Crystal; Symmetry; Case; experiment; Method; Result
NbIr2; I41/amd; -; -; r2SCAN; "mean ε2 of the transitions between bands from 800 to 2500 nm 40.7; mean absorption of a small sphere in water from 700 to 1350 nm 2.8 μm² per μm³; mean absorption of a small sphere in water from 400 to 700 nm 6.5 μm² per μm³"
YAB (YAl₃(BO₃)₄); -; element: O, site: O2; -; BSE on r2SCAN; "depth of the O K edge's first peak under the conduction band by the Bethe-Salpeter equation 2.0 eV; linear dichroism of the O K edge 2.49 Mb"
TiVC₂; R3̄m; -; -; anisotropic Eliashberg theory in PBEsol; superconducting temperature by anisotropic Eliashberg theory 3.2 K
ThCoGe₂; Cmcm; -; -; Eliashberg theory (on r2SCAN's linear response, with PBEsol's spin-orbit correction); "product of λ and the phonons' mean square energy in r2SCAN, with any correction for spin-orbit coupling 123 meV²; logarithmic mean energy of the phonons that couple in r2SCAN, with any correction for spin-orbit coupling 13.7 meV"
Hf₃InO; Cmcm; -; -; r2SCAN; volume 17.7 Å³/atom
NaSrHg; Pnma; -; -; r2SCAN+rVV10; bulk modulus 23 GPa
sulvanite-type Cu₃TaS₄; -; -; band gap 2.75 eV (powder, optical measurement); DD-r2SCANH with spin-orbit coupling; calculated band gap 3.30 eV
MgZnTeS; P3m1; -; -; r2SCAN; formation energy -1.06 eV/atom